Computed values

Q: What does PBEsol give for the point defect P(Se)[0] (4-fold site) in NaPSe₂ [C2/m, monoclinic] (32-atom cell)?
A: The total spin magnetic moment of the cell is 1 Bohr magnetons and the maximum atom-resolved spin moment is 0.292 Bohr magnetons.

Task: estimate the PET-OMat-S (machine-learned potential) result for TaWS₄ [C2/m, monoclinic] (remark: doubtful: it includes the strain energy of another functional's geometry).
Answer: ΔHf -0.9 eV/atom

Task: estimate the PET-OMat-S (machine-learned potential) result for CaMgGe₂Si₂ [R3m, rhombohedral].
Answer: G_VRH 32.24 GPa, Hill Young's modulus EH 80.95 GPa, C11 112.7 GPa, C12 39.10 GPa, C13 27.62 GPa and C33 88.59 GPa

Task: estimate the LDA result for the (110) surface of zinc-blende FeN [F-43m] (7.4 Å film) (remark: doubtful).
Answer: electron work function 5.4 eV

Q: What does PBE0@PBE give for a sheet of 4H-SnS2 [P63mc] (3 layers)?
A: The electron affinity (EA) is 4.8 eV.
As measured, SnS2 (P-3m1) has an electron affinity of 4.16 eV (single crystal, 300 K, slight surface contamination, possible band bending, XPS and IPES).

Q: What does PBE give for AlIn₃Sb₂As₂ [Cmm2, orthorhombic]?
A: The ΔHf is -0.2 eV/atom.

Q: What does revTPSS give for a (010)-oriented Sc₂InY₂N₅ surface [Immm, orthorhombic] (4.7 Å film)?
A: The ionization potential (IP) is 3.5 eV.

Task: estimate the PBE+D3(BJ) result for a sheet of In2NCl [Pmn21] (2 layers).
Answer: theoretical Eg (direct) 1.026 eV

Q: What does MACE-MPA-0 (machine-learned potential) give for Pt₂Pd₃ [C2/m, monoclinic] (remark: without LO-TO splitting)?
A: The top zone-centre optical mode is 196 1/cm.

Q: What does PBE give for Ti₂TaNbO₈ [Immm, orthorhombic]?
A: The N(E) within ~0.4 eV of EF is 0.476 states/eV per atom, the spin polarization near EF is 41.92 %, the maximum atom-resolved spin moment is 0.406 Bohr magnetons and the mixing energy relative to TiNbO₄ and TiTaO₄ in the Cmmm structure is -3.197 meV per atom.

Q: What does PBE give for the point defect V(Nb)[0] in Ta₂NbC₃ [P3̄m1, trigonal] (24-atom cell)?
A: The mean outward relaxation of the nearest neighbours around the defect is 0.032 angstrom and the displacement d_max of the most displaced host atom is 0.107 angstrom.

Q: What does rev-vdW-DF2 give for an isolated sheet of alpha-SnSe (2 layers)?
A: The ionization potential (IP) is 4.5 eV.
In the lab, SnSe (orthorhombic (GeS-type, Pnma)) shows an ionisation energy of 4.92 eV ((100) face, XPS secondary cut-off).